DFT results

Formula  Space group  System  Method  Remark  Result  experiment
tiemannite (HgSe)  -  at 2 gigapascals  GGA-PBEsol  -  V/N 27.8 A^3/atom  HgSe (F-43m) at ambient pressure: volume = 28.07 Å³/atom (diffraction)
CoTaAg₂  Imm2  at 3 gigapascals  GGA-PBEsol  -  V/N 14.9 A^3/atom  -
Sr₂HfSnO₆  I4/m  -  SevenNet-0+D3(BJ) (machine-learned potential)  -  V/N 13.6 A^3/atom  -
LaNi₃  R3̄m  at 12 gigapascals  SevenNet-0 (machine-learned potential)  -  V/N 14.0 A^3/atom  LaNi3 (R-3m) at ambient pressure: volume = 15.56 Å³/atom (diffraction)
Fe₂Rh₃In  P3̄m1  biaxially strained by +0.5% in the (112̄0) plane  GGA-PBEsol  -  out-of-plane strain normal to (112̄0) -0.473 %  -
ordered Hf₀.₅Zr₀.₅S₂  -  free-standing 2D crystal, biaxially strained in plane by +1.5%  GGA-PBEsol  -  E_vac − E_CBM 5.22 eV  -
Mg₄As₂O₉  P3̄c1  biaxially strained by -3.6% in the (0001) plane  GGA-PBE  doubtful  harmonic mean of the directional hole effective masses 1.796 m₀  -
CuAu-ordered CuInS₂  P4̄m2  ε = +2% along [100], all other strain components zero  r²SCAN  -  computed bandgap energy 0.22 eV  unstrained CuInS2 (phase not stated): band gap = 1.55 eV (single crystal, 4.2 K, free exciton A energy plus exciton binding energy, photoluminescence)
ordered TiSi₀.₅Ge₀.₅  Pmmm  at 10 gigapascals  GGA-PBE  -  V/N 14.4 A^3/atom  -
B2 FeAl  -  -  r²SCAN  -  near-Fermi-level density of states (DOS, window half-width ≈ 0.2 eV) 1.025 states/eV per atom; average Fermi velocity 3.214 10⁵ m/s; spin polarization P close to the Fermi level -81.46 %; maximum site-projected spin moment 0.863 Bohr magnetons  ordered moment = 0 μB (for Fe)
LuGaO3  P63/mmc  -  LAK  -  V/N 12.3 A^3/atom  -
CuCoNi₂  F4̄3m  -  GGA-PBE  -  net magnetization 0.69 μB/atom  -
CdCl₂  R3̄m  biaxially strained by -0.75% in the (0001) plane  r2SCAN+D3(BJ)  -  computed bandgap energy 4.17 eV  unstrained CdCl2 (R-3m): band gap = 6.4 eV (single crystal, near-normal-incidence reflectance)
ordered W₀.₅Mo₀.₅Si₂  C2/m  -  r²SCAN  -  near-Fermi-level density of states (DOS, window half-width ≈ 0.2 eV) 0.071 states/eV per atom  -
La  Im-3m  -  r²SCAN  -  V/N 38.4 A^3/atom  La (Fm-3m): volume = 37.03 Å³/atom (diffraction)
ThB₆  Pm3̄m  biaxially strained by -0.8% in the (001) plane  r2SCAN+SOC  -  near-Fermi-level density of states (DOS, window half-width ≈ 0.2 eV) 0.203 states/eV per atom; energy difference ΔE with respect to the unstrained lattice 2.266 meV/atom; average of the two in-plane principal stresses (tension taken as positive) -4.672 GPa  -
CsCl-type MgAu  -  at 5 gigapascals  GGA-PBEsol  -  near-Fermi-level density of states (DOS, window half-width ≈ 0.2 eV) 0.272 states/eV per atom; average Fermi velocity 13.54 10⁵ m/s; melting temperature 1727 K  MgAu (Pm-3m) at ambient pressure: melting point = 1150 °C, or 1423 K (thermal analysis)
Cu₆GaBi  P6̄m2  biaxially strained by +0.5% in the (0001) plane  GGA-PBE  -  V/N 14.7 A^3/atom  -
CuSe  P4/nmm  -  MACE-MPA-0 (machine-learned potential)  doubtful: it includes the strain energy of another functional's geometry  relative energy E_rel (reference: P63/mmc structure) 61.73 meV/atom  -
LaY  P6̄m2  at 4 gigapascals  GGA-PBEsol  -  near-Fermi-level density of states (DOS, window half-width ≈ 0.2 eV) 1.509 states/eV per atom  -
VWSe₂Te₂  P6̄m2  -  rev-vdW-DF2  -  V/N 22.5 A^3/atom  -
HfW₂CN₂  P3m1  -  SevenNet-0 (machine-learned potential)  doubtful: it relaxed to a cell whose proportions differ from the given one's by over 8%; without LO-TO splitting  maximum zone-center phonon frequency (no LO-TO splitting) 591 cm-1  -
ordered Hf₀.₅Zr₀.₅O₂  Cmmm  +2% axial strain in the [100] direction  PET-MAD-S 1.6 (machine-learned potential)  -  V/N 12.9 A^3/atom  -
ordered BaZr₀.₅Ti₀.₅O₃  Fm3̄m  +1.5% axial strain in the [110] direction  GGA-PBEsol  doubtful: the result may have an error that comes from the set-up or the analysis  me* 0.59 m₀  -
PbCdTe₂  R3̄m  -  GGA-PBEsol  -  V/N 30.1 A^3/atom  -
ordered Ga₀.₈₇₅Al₀.₁₂₅P₀.₂₅As₀.₇₅  R3  -  GGA-PBEsol  -  V/N 20.2 A^3/atom  -
Sb₂AsPO₁₀  C2  -2.25% axial strain in the [001] direction  GGA-PBE  -  V/N 13.2 A^3/atom  -
ordered MgS₀.₅Se₀.₅  Ima2  -  GGA-PBE  -  ΔEf -1.34 eV/atom  -
PbHgSeTe  R3m  -  DFT-LDA  -  me* 0.42 m₀  -
CdSnAs2  R-3m  -  r²SCAN  -  polycrystalline P-wave velocity 4.017 km s⁻¹; transverse acoustic velocity vT in polycrystalline form 2.078 km s⁻¹; θD from elastic constants 244.2 K  CdSnAs2 (I-42d): transverse speed of sound = 2.06 km/s, Debye temperature = 234 K (from data near 4 K, thermal conductivity)
HfZr₂CN₂  C2/m  biaxially strained by -0.5% in the (001) plane  GGA-PBEsol  -  V/N 11.9 A^3/atom  -
YSc₄N₅  I4/m  -  r2SCAN+D3(BJ)-ATM  without LO-TO splitting  maximum zone-center phonon frequency (no LO-TO splitting) 583 cm-1  -